formula	space group	method	remark	magnetization M [μ_B/atom]	observed
YFe6Sn4Ge2	P6/mmm	r2SCAN	-	0.00	-
CsCaSb	P4/nmm	PBE	-	0.00	-
magnesium perchlorate	P-3	vdW-DF-cx	-	0.00	-
Sr<sub>2</sub>Bi<sub>2</sub>O<sub>2</sub>Se<sub>3</sub>	C2/m	r2SCAN	-	0.00	-
BeHPO4·6H2O	No. 1	r²SCAN+rVV10	-	0.00	-
As2Te6Cl4	C2	r²SCAN+D4	-	0.00	-
GdNiIrSi<sub>2</sub>	I-4m2	r2SCAN	-	1.56	-
Ba2CaWO6	C2/m	PBE	-	0.00	-
C14 ScFe2	P63/mmc	PBE	-	0.89	net moment = 0.773 μB/atom (at 4 K, from magnetisation isotherms, on a powder)
Li<sub>2</sub>WS<sub>4</sub>	P-42c	r2SCAN	-	0.00	-
Th<sub>4</sub>Sb<sub>3</sub>	I-43d	r²SCAN+rVV10	-	0.26	-
LiPt	Fd-3m	r2SCAN	-	0.04	-
NaLi2NbO4	Pnma	HSE06	-	0.00	-
KPt<sub>2</sub>Se<sub>3</sub>	R-3m	rev-vdW-DF2	-	0.00	-
Li7N2F	R3m	r2SCAN	-	0.00	-
Er2O2Se	P-3m1	r2SCAN	4f moments left out	0.00	-
KPbAs	P6<sub>3</sub>/mmc	r2SCAN	-	0.00	-
Mn<sub>2</sub>OF<sub>3</sub>	C2/m	r²SCAN+rVV10	-	0.00	-
RuCu<sub>2</sub>H<sub>6</sub>	Fm-3m	r2SCAN	-	0.00	-
CdAuI3	I4122	PBE	-	0.00	-
BaAl2O4	P6322	HSE06	-	0.00	-
ScB4	P4/mbm	PBE	-	0.00	-
Mg5Hg3F12	P-31m	r2SCAN	-	0.00	-
AgTiBS<sub>4</sub>	Cmcm	r2SCAN	-	0.00	-
CsMn<sub>2</sub>Be<sub>2</sub>As<sub>3</sub>	P4mm	r2SCAN	-	0.00	-
LiCu<sub>2</sub>Al	Fm-3m	r2SCAN	-	0.00	-
Cr2O5	Pmmn	r²SCAN+rVV10	-	0.00	-
ScPtAl	P-62m	r2SCAN	-	0.00	-
A-type ytterbium oxide	-	r2SCAN	-	0.00	-
Ca2VO4	Fd-3m	r2SCAN	the magnetic order is undecided	0.00	-
BeAlB2	P6mm	r2SCAN	-	0.00	-
NaLiFe<sub>2</sub>O<sub>4</sub>	P4<sub>1</sub>22	r²SCAN+U	-	0.00	-